Computed values

Ru2SiZr [Fm-3m], pressurized to 1.5 GPa; LDA; calculated band gap: 0.21 eV
SnTaGe2 [Pmc21]; HSE06; calculated band gap: 0.00 eV
CsK2Al3Bi3H3 [R3]; SevenNet-l3i5 (machine-learned potential); shear modulus (Hill average): 7.31 GPa; Young's modulus (Hill average): 19.43 GPa; highest zone-centre vibration of the computed cell: 1262 cm⁻¹; energy of mixing from CsAlBiH and KAlBiH in the P3m1 structure: 2.212 meV/atom; Poisson's ratio (Hill average): 0.329; longitudinal speed of sound in a polycrystal: 2.543 km/s
Pb3ZnSTe3 [R3m], on the lattice of Hg3ZnSTe3; mBEEF; calculated band gap: 0.00 eV
Au2MgScY [I-4m2]; PBEsol; density of states within about 0.2 eV of the Fermi level: 0.913 states/eV per atom
zinc molybdate [P2/c]; r2SCAN; density: 5.722 g/cm³; mean distance to the nearest neighbour: 1.850 Å; lattice constant a: 4.677 Å; lattice constant b: 5.742 Å; lattice constant c: 4.870 Å; β of the conventional cell: 90.14 °; vs experimental value: a = 4.698, b = 5.738, c = 4.896 Å (single crystal, 293 K, single-crystal X-ray diffraction, on the paper's own axes); ZnMoO4 (P-1): density 4.34 g/cm³
CGe3Si4 [P3m1]; LDA; density of states within about 0.2 eV of the Fermi level: 0.142 states/eV per atom
CaMg3Sr2 [P4/mmm]; LDA; density of states within about 0.2 eV of the Fermi level: 0.890 states/eV per atom
SrCaPd2O6 [Amm2]; TASK (remark: doubtful); mean electron effective mass: 1.29 m_e
Cr2Se3S [Cm]; HSE06 (remark: doubtful: it includes the strain energy of another functional's geometry); energy of mixing from CrS2 and CrSe2 in the P63/mmc structure: -281.5 meV/atom
CaNiSi2 [P63/mmc]; HSE06; density of states within about 0.2 eV of the Fermi level: 0.247 states/eV per atom
CoGe3Ni2 [P4/mmm]; HSE06; calculated band gap: 0.00 eV
BaNbO6Ta [Cm]; HSE06+BSE; binding energy of the lowest direct exciton: 1.130 eV; energy of the lowest bright exciton: 4.411 eV; refractive index at 589 nm with excitons: 2.073
HfPtZn [P-62m]; PBEsol; bulk modulus: 170 GPa
CoNi3Cu2Sn2 [Fmmm], at 1.5 GPa; SevenNet-0 (machine-learned potential); volume: 13.2 Å³/atom
Co2HfV [P4/mmm]; r2SCAN-L; volume: 14.1 Å³/atom
Br3Cs2FH2 [Fmm2]; r2SCAN (remark: without LO-TO splitting); highest zone-center phonon frequency: 3059 cm-1
ordered Ga1.5Al1.5NSb2 [P3m1]; LAK; calculated band gap: 0.00 eV
Ba3CuN2O [P4/mmm]; SevenNet-0 (machine-learned potential); shear modulus (Hill average): 21.61 GPa; Young's modulus (Hill average): 57.37 GPa; elastic constant C11: 77.46 GPa; elastic constant C12: 40.77 GPa; elastic constant C13: 36.01 GPa; elastic constant C33: 125.8 GPa
ordered Mg0.5Zn0.5Se [P-4m2], pressurized to 2 GPa; r2SCAN; calculated smallest direct gap: 2.573 eV
Li3SbS4 [I-42m]; r2SCAN+D4; calculated band gap: 2.64 eV
Al9CuRh2 [P-3m1]; HSE06 (remark: without LO-TO splitting); highest zone-center phonon frequency: 400 cm-1
Ag2Rh3Sb [P-3m1], +2.4% biaxial strain in (0001), no Poisson relaxation; PBEsol; density of states within about 0.2 eV of the Fermi level: 0.943 states/eV per atom; energy relative to the unstrained cell: 23.01 meV/atom; mean in-plane stress, positive in tension: 9.239 GPa
hafnium(IV) nitride [C2/m], -2.25% biaxial strain in (001), no Poisson relaxation; PBEsol (remark: without LO-TO splitting); highest zone-center phonon frequency: 787 cm-1